{"compound": "intermetallic MgCu2In", "space_group": "P4/mmm, No. 123", "method": "PET-OMat-S (machine-learned potential)", "volume per atom [A^3/atom]": 16.2}
{"compound": "RbLiSO4", "space_group": "F-43m, No. 216", "method": "GGA-PBEsol", "Hill-averaged Poisson ratio": 0.348, "speed of sound (longitudinal, polycrystalline) [km s⁻¹]": 4.781, "S-wave velocity of the polycrystalline material [km s⁻¹]": 2.309, "Debye temperature (elastic) [K]": 304.8}
{"compound": "intermetallic YNbAl4", "space_group": "F-43m, No. 216", "method": "HSE", "minimum optical phonon frequency ω_min at the Γ point (imaginary modes negative) [cm-1]": 136.7}
{"compound": "lead cadmium tin sulfide (Pb2CdSn2S5)", "space_group": "R-3m, No. 166", "system": "-1.5% biaxial strain in the (0001) plane", "method": "r²SCAN", "strain energy [meV/atom]": 3.239, "mean biaxial stress (tension positive) [GPa]": -1.426}
{"compound": "Al5P2As3", "space_group": "I-4m2", "method": "GGA-PBEsol", "enthalpy of formation [eV per atom]": -0.49}
{"compound": "kesterite Ag2ZnSiS4", "system": "+1.6% uniaxial strain along [110]", "method": "PET-OMat-S (machine-learned potential)", "minimum optical phonon frequency ω_min at the Γ point (imaginary modes negative) [cm-1]": 31.83}
{"compound": "silver chromium bismuth fluoride (AgCr2BiF8)", "space_group": "I422, No. 97", "method": "LDA", "max. atomic spin moment m_s [Bohr magnetons]": 3.403}
{"compound": "β-PbO2", "space_group": "P4_2/mnm, No. 136", "system": "+1.5% uniaxial strain along [100], other dimensions held", "method": "MACE-MPA-0 (machine-learned potential)", "minimum optical phonon frequency ω_min at the Γ point (imaginary modes negative) [cm-1]": 79.70}
{"compound": "intermetallic NbWMo4", "space_group": "P3m1, No. 156", "method": "PET-MAD-S 1.6 (machine-learned potential)", "remark": "without LO-TO splitting", "highest-frequency Γ mode without LO–TO splitting [cm-1]": 215}
{"compound": "InGa2AsSb2", "space_group": "P3m1, No. 156", "system": "-3% biaxial strain in the (10-10) plane", "method": "PBEsol+D3", "density of electronic states g(E) within roughly 0.2 eV on either side of the Fermi level [states/eV per atom]": 0.058}
{"compound": "In3Ga2P2As3", "space_group": "R3m", "method": "r²SCAN", "hole effective mass (harmonic mean over directions) [m0]": 0.093}
{"compound": "ordered Ta1.25Nb0.75Pt", "space_group": "I4mm, No. 107", "method": "HSE", "enthalpy of formation [eV per atom]": -0.54}
{"compound": "niobium nitride (NbN)", "space_group": "R3m, No. 160", "method": "r²SCAN", "density of electronic states g(E) within roughly 0.2 eV on either side of the Fermi level [states/eV per atom]": 0.409, "mean Fermi speed [10⁵ m/s]": 3.471, "Drude ħω_p (rms average over x, y and z) [eV]": 3.785, "ħω_p,ab [eV]": 4.334, "bare c-axis plasma frequency ω_p,c [eV]": 2.329, "direction-averaged resistivity scaling figure of merit (ρ_0λ) [10⁻¹⁶ Ω m²]": 15.83, "lab value": "NbN (Fm-3m): plasma energy = 7.17 eV (film, 295 K, Drude-Lorentz fit to published optical spectra), plasma energy = 8.89 eV (film, Drude-Lorentz fit to a published dielectric function), plasma energy = 10.6 eV (film, ellipsometry)"}
{"compound": "cobalt boride (Co2B)", "space_group": "C2/m, No. 12", "method": "WC", "remark": "doubtful: it includes the strain energy of another functional's geometry", "enthalpy of formation [eV per atom]": -0.26}
{"compound": "Zn6S5Te", "space_group": "Cm", "method": "r²SCAN", "minimum optical phonon frequency ω_min at the Γ point (imaginary modes negative) [cm-1]": 48.89, "average ε_∞": 5.882, "long-wavelength refractive index n_∞ averaged over polarisation directions": 2.425}
{"compound": "CsAuS2", "space_group": "P4/mbm", "method": "BEEF-vdW", "calculated band-gap energy [eV]": 1.13}
{"compound": "tantalum ruthenium antimonide (TaRu2Sb)", "space_group": "P4/mmm, No. 123", "method": "HSE", "density of electronic states g(E) within roughly 0.2 eV on either side of the Fermi level [states/eV per atom]": 0.528, "mean Fermi speed [10⁵ m/s]": 4.888}
{"compound": "ordered Ga0.8Al0.2P0.8As0.2", "space_group": "I-4m2, No. 119", "method": "GGA-PBEsol", "enthalpy of formation [eV per atom]": -0.42}
{"compound": "SnSe2", "space_group": "Fd-3m", "method": "rVV10", "threshold energy for strong absorption (10 per micrometer) [eV]": 1.764, "reflectance R at λ = 589 nm [%]": 38.97, "real part of the complex refractive index at 589 nm": 4.118, "real part of the complex refractive index at 193 nm": 0.918, "imaginary part of the refractive index at 193 nm": 2.159, "lab value": "SnSe2 (P-3m1): refractive index = 3.26 (in the basal plane)"}
{"compound": "L12 Ni3Ge", "space_group": "Pm-3m, No. 221", "method": "r2SCAN+rVV10", "volume per atom [A^3/atom]": 10.9}
{"compound": "intermetallic Fe4Ga3", "space_group": "I4/mmm, No. 139", "system": "on the lattice of Fe4Al3", "method": "r²SCAN", "remark": "without LO-TO splitting", "highest-frequency Γ mode without LO–TO splitting [cm-1]": 275}
{"compound": "lanthanum nitride (LaN)", "space_group": "P6_3/mmc, No. 194", "system": "on the lattice of YN", "method": "r²SCAN", "nearest-neighbor distance averaged over all atoms [angstrom]": 2.320, "mean distance d_avg of the 5 nearest atoms from the La site [angstrom]": 2.373}
{"compound": "ordered Zn0.5Cd0.25Hg0.25S0.75Se0.25", "space_group": "Pm, No. 6", "method": "GGA-PBEsol", "bulk modulus B [GPa]": 65}
{"compound": "Y10PN", "space_group": "P2/m, No. 10", "system": "+3% biaxial strain in the (001) plane, other dimensions held", "method": "HISS", "density of electronic states g(E) within roughly 0.4 eV on either side of the Fermi level [states/eV per atom]": 1.042, "strain energy [meV/atom]": 21.70, "mean biaxial stress (tension positive) [GPa]": 3.615}
{"compound": "Cd3Ga3Bi3SeS2", "space_group": "Cm, No. 8", "method": "r²SCAN", "density of electronic states g(E) within roughly 0.4 eV on either side of the Fermi level [states/eV per atom]": 0.045}
{"compound": "Ga3AlPAs3", "space_group": "Pmm2", "system": "-1.5% uniaxial strain along [010]", "method": "LDA", "strain energy [meV/atom]": 1.923, "uniaxial tensile stress (negative in compression) [GPa]": -1.871}
{"compound": "Ca3LaY3O9", "space_group": "R3", "method": "GGA-PBEsol", "bulk modulus B [GPa]": 112}
{"compound": "strontium tin oxide (SrSnO3)", "space_group": "Cmcm, No. 63", "system": "-1.6% uniaxial strain along [100]", "method": "r²SCAN", "static dielectric constant κ": 11.5, "lab value": "unstrained SrSnO3 (Pnma): static permittivity = 12 (ceramic)"}
{"compound": "beta-TeO3", "system": "-3% biaxial strain in the (11-20) plane", "method": "GGA-PBEsol", "strain energy [meV/atom]": 21.00, "mean biaxial stress (tension positive) [GPa]": -10.09}
{"compound": "zinc mercury telluride (ZnHg5Te6)", "space_group": "I222, No. 23", "method": "PET-OMat-S (machine-learned potential)", "enthalpy of formation [eV per atom]": -0.12}
{"compound": "ZnSc4As4S", "space_group": "R3m", "method": "AM05", "conduction-band effective mass [m0]": 4.20}
{"compound": "Mg2ScWS3O3", "space_group": "P1, No. 1", "method": "WC", "volume per atom [A^3/atom]": 15.7}